Task: estimate the DFT (PBEsol) result for a neutral Ta-on-Pt antisite defect (site 4 of 4) in Ta2Pt9In (P4/mmm, tetragonal) (24 atoms/cell).
Answer: N(E) within ~0.4 eV of EF 0.515 states/eV per atom

Q: What does DFT-LDA give for Cu incorporated on the Co sublattice in CoIn5 (I4/mcm, tetragonal) (sublattice concentration 1/4)?
A: The N(E) within ~0.4 eV of EF is 0.469 states/eV per atom.

Task: estimate the r2SCAN+rVV10 result for Ti incorporated on the Zr sublattice in ZrPdTe4 (P-3m1, trigonal) (sublattice concentration 1/4).
Answer: N(E) within ~0.4 eV of EF 0.441 states/eV per atom

Task: estimate the DFT-LDA result for the LuZnSn2 (100) surface (P4/nmm, tetragonal) (film 8.5 angstroms in thickness).
Answer: N(E) within ~0.2 eV of EF 0.537 states/eV per atom

Task: estimate the PET-OMat-S (machine-learned potential) result for ZrTiNbN3 (I4mm, tetragonal).
Answer: average volume per atom 11 Å³/atom

Task: estimate the DFT-LDA result for the ZnCN2 (10-10) surface (R-3m, rhombohedral) (film 9.3 angstroms in thickness).
Answer: ionization potential 5.4 eV

Task: estimate the r2SCAN meta-GGA result for a neutral O-site vacancy (4-fold site) in BaTa2O6 (P4/mmm, tetragonal) (36 atoms/cell) (remark: doubtful: the moment doesn't fit the electron count, so bands are partly filled on this k-mesh).
Answer: net spin magnetization integrated over the cell 1.482 Bohr magnetons and maximum local spin moment 0.130 Bohr magnetons

Task: estimate the r2SCAN meta-GGA result for BaCrO4 (I41/amd, tetragonal).
Answer: theoretical E_gap 2.7 eV
Experimentally, BaCrO4 (Pnma) has a band gap of 2.63 eV (powder, UV-visible diffuse reflectance).

Q: What does r2SCAN+D3(BJ) give for a 2D form of VSnS2Se2 (Pm, monoclinic) (1 monolayer) (remark: doubtful)?
A: The work function φ is 6.0 eV.

Task: estimate the r2SCAN meta-GGA result for a neutral Co vacancy in YTaCo4B4 (P4/mmm) (40-atom cell).
Answer: N(E) within ~0.4 eV of EF 0.503 states/eV per atom

Task: estimate the DFT (PBEsol) result for N incorporated on the O sublattice (2-fold site) in SbTaO4 (Pnna, orthorhombic) (6.25% N doping).
Answer: net spin magnetization integrated over the cell 1 Bohr magnetons and maximum local spin moment 0.464 Bohr magnetons

Task: estimate the HSE06 hybrid DFT result for Si4C3Ge (Pmc21, orthorhombic).
Answer: theoretical smallest direct gap 1.286 eV

Q: What does HSE06 hybrid DFT give for Ge incorporated on the Cd sublattice in CdSiP2 chalcopyrite (sublattice concentration 1/10)?
A: The energy of substitution is 2.1 eV.

Q: What does r2SCAN meta-GGA give for a neutral Al-on-Yb antisite defect in YbAl2Ge2 (P-3m1, trigonal) (relative to the pure elements, supercell of 30 atoms) (remark: doubtful)?
A: The E_f is 3.5 eV.

Task: estimate the r2SCAN meta-GGA result for Cr7Se8 (C2/m, monoclinic).
Answer: N(E) within ~0.4 eV of EF 0.475 states/eV per atom, spin polarization around the Fermi energy 9.33 % and maximum local spin moment 3.511 Bohr magnetons

Task: estimate the r2SCAN+D3(BJ) result for Cd incorporated on the Nb sublattice (site 3 of 3) in 4H-NbSe2 (P-6m2, hexagonal) (sublattice concentration 1/12).
Answer: energy of substitution 3.3 eV

Task: estimate the HSE06 hybrid DFT result for the HfRhNiSn (110) surface (F-43m, cubic) (film 4.5 angstroms in thickness).
Answer: N(E) within ~0.2 eV of EF 0.616 states/eV per atom

Task: estimate the WC result for the MnFe2F8 (110) surface (I-42m, tetragonal) (film 10.0 angstroms in thickness) (remark: not the ground state).
Answer: ionization potential 6.8 eV

Q: What does DFT-LDA give for the CuAl5 (110) surface (Pmmm, orthorhombic) (film 4.5 angstroms in thickness) (remark: doubtful)?
A: The N(E) within ~0.2 eV of EF is 0.431 states/eV per atom.

Q: What does PET-OMAD-S (machine-learned potential) give for the (001) surface of Nb2WMo6 (C2/m) (9.8 Å film)?
A: The surface energy σ is 3.1 J/m^2.

Task: estimate the MACE-MPA-0 (machine-learned potential) result for MoCoNi2 (Cmcm, orthorhombic).
Answer: lowest zone-center optical phonon frequency (negative if imaginary) 115.3 cm^-1

Q: What does HISS+SOC give for TiTa2Mo (Immm)?
A: The theoretical E_gap is 0.0 eV.

Q: What does r2SCAN meta-GGA give for Sc3NiC4 (Immm)?
A: The N(E) within ~0.2 eV of EF is 0.229 states/eV per atom.

Task: estimate the r2SCAN+SOC result for a neutral Pd-site vacancy (site 4 of 5) in ZrTi3Pd12 (P4/mmm, tetragonal) (32 atoms/cell) (remark: doubtful: the average over energy may be far from the value at the Fermi level itself, and can even change the other way).
Answer: N(E) within ~0.4 eV of EF 0.768 states/eV per atom

Q: What does HISS give for the (111) surface of Mn3Ir (Pm-3m) (4.1 Å film) (remark: doubtful)?
A: The work function φ is 4.5 eV.

Task: estimate the r2SCAN meta-GGA result for the La7Bi3N2 (100) surface (Cmmm, orthorhombic) (film 7.7 angstroms in thickness).
Answer: nearest-neighbor distance averaged over all atoms 2.725 angstrom, z_max − z_min of the slab's atomic positions 5.607 angstrom and minimum distance between any two atoms 2.283 angstrom

Q: What does DFT (PBEsol) give for Sn incorporated on the Sb sublattice in Mo5Sb4 (I4/m, tetragonal) (sublattice concentration 1/12)?
A: The energy of substitution is 0.1 eV.

Task: estimate the SG4 result for the AuSn5P4 (100) surface (I4/mmm, tetragonal) (film 7.8 angstroms in thickness) (remark: doubtful: it includes the strain energy of another functional's geometry).
Answer: surface energy σ 0.6 J/m^2

Task: estimate the DFT (PBEsol) result for Sc3CoGa3Sn2 (P-62m, hexagonal) (remark: without LO-TO splitting).
Answer: highest phonon wavenumber at q = 0 (without LO–TO splitting) 248 cm^-1

Q: What does PET-OMat-S (machine-learned potential) give for Ba substituting for K in KTlCl2 (R3m) (1 in 7)?
A: The energy of substitution is -0.7 eV.

Task: estimate the PBEsol+D3(BJ) result for the Mg4In4Sn (001) surface (I4/mmm, tetragonal) (film 8.8 angstroms in thickness) (remark: doubtful: it includes the strain energy of another functional's geometry).
Answer: surface energy σ 1.0 J/m^2

Task: estimate the r2SCAN+rVV10 result for Pt2Ni3 (I4/mmm, tetragonal) (remark: doubtful: it includes the strain energy of another functional's geometry).
Answer: formation energy from the elements 0.0 eV atom⁻¹